Crystal & Space group & System & experiment & Functional & Remark & Result \\
\hline
Mg4VN4 & P-43m & -1.2% biaxial strain in the (110) plane & - & optB88-vdW & - & magnetic moment per atom 0.1 μB/atom \\
ZnNaCO$_3$F & P$\bar{6}$m2 & 6 GPa & - & r²SCAN & - & calculated minimum direct band gap 3.163 eV \\
cobalt indium titanium nitride (CoIn$_2$TiN$_4$) & P$\bar{6}$m2 & - & - & PBEsol & - & density ρ 6.314 g/cm³; average distance from each atom to its closest neighbor 2.023 Å; a-axis length 3.378 Å; c lattice constant 10.44 Å; average of the 3 shortest interatomic distances from the Co site 1.950 Å \\
ordered Sn$_{0.25}$Si$_{0.75}$O$_2$ & P2/m & Pm ordering & - & PBEsol & - & total energy with respect to the P2/m-ordered phase -0.001 meV per atom \\
Sc-Cu-Ga compound Sc$_2$CuGa$_8$ & P4/mmm & - & - & PET-OMat-S (machine-learned potential) & - & bulk modulus B$_0$ 72 GPa \\
SnSiO4 & P2 & - & - & rigid-ion Morse (force field) & - & lowest zone-centre optic mode frequency (negative when imaginary) 23.73 cm-1 \\
Sn$_2$KAsBr$_2$ & P$\bar{6}$m2 & - & - & rev-vdW-DF2 & - & atomic volume 31 A^3/atom \\
Ti$_{12}$BCSi$_4$ & P$\bar{6}$2m & - & - & PBE+rVV10L & - & calculated energy band gap 0.0 eV \\
CuPt & P4/mmm & at 4.5 GPa & - & PBE & - & Fermi velocity averaged over the Fermi surface 4.179 10⁵ m/s \\
vanadium ruthenium silicide (VRuSi) & P31m & - & - & PET-OMat-S (machine-learned potential) & doubtful & atomic volume 14 A^3/atom \\
alpha-quartz SiO2 & P3221 & - & band gap = 9.0 eV (quartz, approximate) & HSE06@PBE & - & calculated energy band gap 7.7 eV \\
Ga$_3$AlIn$_4$N$_7$As & Pm & - & - & PET-MAD-S 1.6 (machine-learned potential) & - & lowest zone-centre optic mode frequency (negative when imaginary) 73.79 cm-1 \\
AcH2 & Fm-3m & -1.5% uniaxial strain along [111] & - & r²SCAN+rVV10 & - & atomic volume 17 A^3/atom \\
cubic gallium phosphide & - & - & electron mass = 0.25 m_e (n-type, cyclotron mass, B along [100], pulsed-field cyclotron resonance) & PBEsol & - & electron effective mass m* 0.31 m_0 \\
MoMg$_2$N$_2$F & P$\bar{6}$m2 & - & - & PBE & - & ΔH$_f$ -1.1 eV per atom \\
GaB$_3$N$_2$P$_2$ & Cm & +2% (001) biaxial strain, out-of-plane dimension fixed & - & GFN1-xTB (tight binding) & - & N(E) within ~0.4 eV of E$_F$ 0.120 states/eV per atom \\
AlGaNSb & Pmm2 & - & - & PBEsol & - & ΔH$_f$ -0.2 eV per atom \\
strontium niobium ruthenium oxide (Sr$_3$NbRu$_2$O$_9$) & Cmmm & - & - & PBE & - & a-axis length 5.648 Å; unit-cell edge length b 16.96 Å; c lattice constant 4.003 Å; density ρ 6.078 g/cm³; average distance from each atom to its closest neighbor 2.139 Å; minimum first-shell distance around O 1.971 Å \\
Ba2AgO6I & Fm-3m & - & - & r²SCAN & - & calculated energy band gap 0.3 eV \\
ordered Hf$_{0.8}$Zr$_{0.2}$Se$_2$ & P$\bar{3}$m1 & +2.4% (0001) biaxial strain, out-of-plane dimension fixed & - & PBE+D3(BJ) & - & electron effective mass m* 0.57 m_0 \\
barium lead hydride (BaPbH$_6$) & R$\bar{3}$m & 12 GPa & - & PBEsol & - & a-axis length 6.639 Å; c lattice constant 6.584 Å; density ρ 6.950 g/cm³; average distance from each atom to its closest neighbor 1.970 Å; minimum first-shell distance around Ba 2.397 Å; d$_{max}$ from Ba to its first coordination shell 2.498 Å \\
CoCr$_3$S$_4$Br$_4$ & - & atomically thin sheet, +1.2% uniaxial strain along the shortest lattice vector & - & PET-OMat-S (machine-learned potential) & - & strain energy 1.143 meV per atom; uniaxial stress (tension positive) 1.081 N/m \\
TiSiN & I4$_1$md & - & - & r²SCAN & - & magnetic moment per atom 0.3 μB/atom \\
SnGeSi & C2/m & -0.5% isotropic strain within the (001) plane & - & SevenNet-l3i5 (machine-learned potential) & - & strain energy 0.364 meV per atom; average of the two in-plane principal stresses (tension taken as positive) -0.450 GPa \\
cadmium germanium phosphide & R3m & 12 GPa & CdGeP2 (I-42d) at ambient pressure: volume = 22.15 Å³/atom (diffraction) & LDA & - & atomic volume 20 A^3/atom \\
zirconium rhodium aluminum antimonide (Zr$_2$Rh$_4$AlSb) & R$\bar{3}$m & +2% isotropic strain within the (0001) plane & - & PBEsol & - & N(E) within ~0.2 eV of E$_F$ 0.496 states/eV per atom; strain energy 10.54 meV per atom; average of the two in-plane principal stresses (tension taken as positive) 5.066 GPa \\
CaPdF6 & R-3 & - & - & GLLB-SC & - & calculated energy band gap 3.7 eV \\
L12 AuAg$_3$ & - & - & - & WC & - & atomic volume 17 A^3/atom \\
PtFe & P4/mmm & on the lattice of NiFe & - & PBEsol & - & lowest zone-centre optic mode frequency (negative when imaginary) 252.1 cm-1 \\
CuCoNi2 & R-3m & - & - & PBEsol & - & magnetic moment per atom 0.7 μB/atom \\
iron nickel silicide (FeNiSi$_2$) & Pmn2$_1$ & -1.5% isotropic strain within the (001) plane & - & PBE & doubtful: the gap is so narrow that the bands may be crossed or inverted & calculated minimum direct band gap 0.092 eV \\
HP3-silicon disulfide & - & - & - & PBEsol & - & lowest zone-centre optic mode frequency (negative when imaginary) 114.9 cm-1 \\